Calculated properties

- MoSTe (space group R3m): r²SCAN density 6.361 g/cm³, mean distance to the nearest neighbour 2.526 Å, lattice constant a 3.370 Å, lattice constant c 20.36 Å, mean distance from the Mo site to its 3 nearest neighbours 2.433 Å
- HfNb2TiSi8 (space group Amm2): GGA-PBEsol density 5.938 g/cm³, mean distance to the nearest neighbour 2.513 Å, lattice constant a 7.195 Å, lattice constant b 3.569 Å, lattice constant c 13.87 Å, mean distance from the Nb site to its 10 nearest neighbours 2.705 Å
- orthorhombic MgFeSn2H6 (space group Amm2, #38): rev-vdW-DF2 density 4.735 g/cm³, mean distance to the nearest neighbour 1.693 Å, lattice constant a 5.228 Å, lattice constant b 3.237 Å, lattice constant c 13.41 Å, mean distance from the Fe site to its 4 nearest neighbours 1.649 Å
- K2BiNbO6 (space group P4/mmm): GGA-PBEsol density 5.791 g/cm³, mean distance to the nearest neighbour 2.176 Å, lattice constant a 4.088 Å, lattice constant c 8.170 Å, mean distance from the Bi site to its 6 nearest neighbours 2.075 Å
- rhombohedral Al2PBr (space group R3m, #160): PBE+D3(BJ) density 2.673 g/cm³, mean distance to the nearest neighbour 2.486 Å, lattice constant a 3.884 Å, lattice constant c 23.51 Å, mean distance from the Al site to its first shell of neighbours 2.523 Å
- orthorhombic GaBNP (space group Pmm2, #25): r2SCAN+rVV10 density 3.182 g/cm³, mean distance to the nearest neighbour 1.776 Å, lattice constant a 3.264 Å, lattice constant b 7.076 Å, lattice constant c 5.673 Å, mean distance from the Ga site to its first shell of neighbours 1.756 Å
- trigonal GeZrCSn (space group P3m1, #156): rev-vdW-DF2 density 6.013 g/cm³, mean distance to the nearest neighbour 2.362 Å, lattice constant a 3.481 Å, lattice constant c 15.50 Å, mean distance from the Zr site to its first shell of neighbours 2.558 Å
- orthorhombic Y2Ga3N5 (space group Immm, #71): GGA-PBEsol density 6.539 g/cm³, mean distance to the nearest neighbour 2.172 Å, lattice constant a 3.166 Å, lattice constant b 4.660 Å, lattice constant c 15.73 Å, mean distance from the Ga site to its 6 nearest neighbours 2.230 Å
- bixbyite diindium trioxide (space group Ia-3, #206), (001)-plane biaxial strain: -2%: r²SCAN density 7.140 g/cm³, mean distance to the nearest neighbour 2.128 Å, shortest distance from In to its first shell of neighbours 2.121 Å, longest distance from In to its first shell of neighbours 2.229 Å, strain normal to the (001) plane 1.973 %; vs measured: unstrained In2O3 (bcc, Ia-3): density 7.18 g/cm³
- GeZnO2 (space group R-3m): r²SCAN density 6.186 g/cm³, mean distance to the nearest neighbour 2.227 Å, lattice constant a 3.151 Å, lattice constant c 31.85 Å, mean distance from the Ge site to its 6 nearest neighbours 2.344 Å
- monoclinic HfSiN2O (space group Cc, #9): LDA density 5.626 g/cm³, mean distance to the nearest neighbour 1.717 Å, lattice constant a 9.993 Å, lattice constant b 5.579 Å, lattice constant c 5.309 Å, β of the conventional cell 91.34 °
- trigonal Ba3PbMn4O12 (space group P-3m1, #164): GGA-PBE (remark: not the ground state) density 6.568 g/cm³, mean distance to the nearest neighbour 2.114 Å, lattice constant a 5.673 Å, lattice constant c 9.350 Å, mean distance from the Pb site to its 12 nearest neighbours 2.901 Å
- tetragonal CsRbMnCl4 (space group I4mm, #107), ferromagnetic (101) planes stacked antiferromagnetically: GGA-PBE density 3.113 g/cm³, mean distance to the nearest neighbour 2.795 Å
- cubic BaSrNb2O6 (space group Fm-3m, #225), (001)-plane biaxial strain: -0.75%: GGA-PBE density 6.224 g/cm³, mean distance to the nearest neighbour 2.202 Å, shortest distance from Nb to its first shell of neighbours 2.029 Å, longest distance from Nb to its first shell of neighbours 2.053 Å, strain normal to the (001) plane 0.413 %
- monoclinic Ga2PAs (space group Cm, #8): r²SCAN density 4.750 g/cm³, mean distance to the nearest neighbour 2.391 Å, lattice constant a 17.11 Å, lattice constant b 3.931 Å, lattice constant c 7.864 Å, β of the conventional cell 103.3 °
- tetragonal Sr3Ti2NbO9 (space group P4/mmm, #123): GGA-PBE density 5.210 g/cm³, mean distance to the nearest neighbour 2.134 Å, lattice constant a 3.985 Å, lattice constant c 11.95 Å, mean distance from the Nb site to its 6 nearest neighbours 1.996 Å
- monoclinic Ge2Pb5C (space group Pm, #6): GGA-PBE density 8.549 g/cm³, mean distance to the nearest neighbour 2.543 Å, lattice constant a 8.056 Å, lattice constant b 3.572 Å, lattice constant c 8.961 Å, β of the conventional cell 116.0 °
- CuInCr4S8 (space group F-43m): GGA-PBE density 4.121 g/cm³, mean distance to the nearest neighbour 2.395 Å, lattice constant a 10.12 Å, mean distance from the In site to its 4 nearest neighbours 2.461 Å; vs measured: a = 10.06 Å (A-site ordered cubic spinel, 300 K, synchrotron powder XRD)
- ZnSe2 (space group P63/mmc): PBE+D3(BJ) density 6.141 g/cm³, mean distance to the nearest neighbour 2.582 Å, lattice constant a 3.646 Å, lattice constant c 10.49 Å, shortest distance from Zn to another atom 2.582 Å
- orthorhombic NbMo (space group Cmmm, #65): GGA-PBEsol density 9.655 g/cm³, mean distance to the nearest neighbour 2.751 Å, lattice constant a 3.193 Å, lattice constant b 4.541 Å, lattice constant c 4.481 Å, mean distance from the Nb site to its 8 nearest neighbours 2.763 Å
- trigonal Zr2VCN2 (space group P-3m1, #164): GGA-PBE (remark: doubtful) density 6.701 g/cm³, mean distance to the nearest neighbour 2.222 Å, lattice constant a 3.198 Å, lattice constant c 7.652 Å, mean distance from the Zr site to its 6 nearest neighbours 2.289 Å
- rocksalt indium(II) selenide (space group Fm-3m, #225): PBE+D3(BJ) density 6.460 g/cm³, mean distance to the nearest neighbour 2.920 Å, lattice constant a 5.841 Å, shortest distance from In to another atom 2.920 Å; vs measured: InSe (phase not stated): density 5.55 g/cm³
- hcp elemental lithium: GGA-PBEsol density 0.569 g/cm³, mean distance to the nearest neighbour 3.034 Å, lattice constant a 3.034 Å, lattice constant c 5.079 Å, shortest distance from Li to another atom 3.034 Å; vs measured: density 0.544 g/cm³ (hcp, 78 K, X-ray diffraction), a = 3.103 Å (hcp, 78 K, X-ray diffraction)
- cubic CeSn3 (space group Pm-3m, #221): GGA-PBEsol density 8.281 g/cm³, mean distance to the nearest neighbour 3.277 Å, lattice constant a 4.634 Å, mean distance from the Ce site to its 12 nearest neighbours 3.277 Å; vs measured: a = 4.72 Å (cubic)